Simulation summary

Crystal & experiment & Functional & Volume per atom [A^3/atom] \\
\hline
Ruddlesden-Popper Sr2TiO4 & volume 13.58 Å³/atom (diffraction) & PET-OMat-S (machine-learned potential) & 14 \\